Calculated properties

KYS2 (P-3m1), on the lattice of KBiS2
functional: HSE06 hybrid DFT
calculated band gap: 3.56 eV
expt.: KYS2 (R-3m): optical gap 4.01 eV (at room temperature, from photoluminescence excitation spectra, on an Eu-doped single crystal)

Al6As5Sb (C222), at 1 GPa
functional: GGA-PBEsol
calculated band gap: 1.08 eV

FeGa (Pm-3m)
functional: GGA-PBEsol
remark: without LO-TO splitting
highest optical phonon frequency at Γ: 266 cm-1

Rh2CoAl3 (P4/mmm)
functional: GGA-PBEsol
remark: without LO-TO splitting
highest optical phonon frequency at Γ: 407 cm-1

BaHfN2 (I-42d), on the lattice of BaTiN2
functional: DFT-LDA
calculated lowest direct bandgap: 2.387 eV
expt.: unstrained BaHfN2 (P4/nmm): smallest direct gap 2.18 eV (298 K, diffuse reflectance)

Pd2Au2Al (I4/mmm)
functional: PET-OMAD-S (machine-learned potential)
G_VRH: 39.48 GPa
Young's modulus E in the Hill approximation: 109.7 GPa
elastic constant C11: 199.5 GPa
elastic constant C12: 142.7 GPa
elastic constant C13: 154.9 GPa
elastic constant C33: 190.4 GPa

Zn4S2SeTe (Pm)
functional: GGA-PBEsol
average volume per atom: 22.0 Å^3/atom

VTe2 (P-3m1), on the lattice of SnTe2
functional: rVV10
calculated band gap: 0.00 eV